DFT results

AM05 gives 2H-metallic silver an average volume per atom of 16.7 Å3/atom. Experiment gives it a volume of 17.81 Å³/atom (diffraction).

PBE gives ZnCd₃S₄ (zinc cadmium sulfide) [Cm, No. 8] an average volume per atom of 24.9 Å3/atom.

GFN1-xTB (tight binding) predicts that W₄S₇Te [P3m1, No. 156] (+1.5% uniaxial strain along [11-20]) has an average volume per atom of 17.4 Å3/atom.

r²SCAN predicts that Co₃Ni₂Si₁₀ (cobalt nickel silicide) [C2/m, No. 12] has an average volume per atom of 12.6 Å3/atom.